Calculated properties

Crystal; Space group; System; Theory; Remark; Result; experiment
Pb3CdSSe3; Cm; -; HSE06; -; "mass per unit volume 7.688 g/cm3; avg. NN distance rNN 2.896 Å; lattice constant a 14.05 Å; b 4.225 Å; lattice constant c 7.407 Å; β angle of the conventional unit cell 99.78 degrees"; -
N2 Ta1 V1; P321; -; r²SCAN+SOC; -; density of states within about 0.4 eV of the Fermi energy 0.265 states/eV per atom; -
Cd2 Pb4 Se5 Te1; P-3m1; -; LDA; -; computed band gap 0.21 eV; -
In2 N3 Sc1; P-3m1; -1.5% equibiaxial strain in (0001); PET-OMat-S+D3(BJ) (machine-learned potential); -; "mean phonon thermal conductivity κph at a temperature of 300 K 11.60 W/m·K; phonon thermal conductivity κph in the plane normal to c at 300 K 12.09 W/m·K; c-axis lattice thermal conductivity at 300 K 10.62 W/m·K; average κL at 300 K (isotopically pure) 11.61 W/m·K"; -
K1 Se2 Y1; C2/m; -; r2SCAN; -; "mean high-frequency relative permittivity 4.864; long-wavelength index of refraction (isotropic average) 2.205"; -
In2Ga5Sb7; R3m; -; PBEsol; without LO-TO splitting; ω_max(Γ) 213 cm^-1; -
CdGaAsSe; R3m; -; PBEsol; -; average volume per atom 25.1 A^3/atom; -
Hg1 Mn4 S1 Te4; R3m; -; MACE-MPA-0 (machine-learned potential); not the ground state; formation energy from the elements -0.19 eV/atom; -
Au4 Ca1 Sr1; C2/m; -; PET-OMat-S (machine-learned potential); -; average volume per atom 24.6 A^3/atom; -
Sc2TiGa; P4/mmm; -; HSE06; -; K0 84 GPa; -
As1 Ga1 Ni5; P4/mmm; -; r2SCAN; -; average volume per atom 11.9 A^3/atom; -
GaP; Cmc21; -; PBEsol; -; average volume per atom 20.1 A^3/atom; GaP (F-43m): volume = 20.24 Å³/atom (diffraction)
Al1 Cu3 Ni2; P6/mmm; -; r²SCAN+rVV10; -; computed band gap 0.00 eV; -
Al5 Co2 Cu1; Pm; -; PBEsol; -; formation energy from the elements -0.27 eV/atom; -
Ni4 Ru1; R-3m; -; r²SCAN+rVV10; -; formation energy from the elements 0.13 eV/atom; -
Mg2 Pd3 Sc1; P4/mmm; uniaxial [110] strain of +1.5%; PET-OMAD-S (machine-learned potential); -; "elastic strain energy 0.954 meV per atom; axial stress under uniaxial loading (tensile positive) 1.367 GPa"; -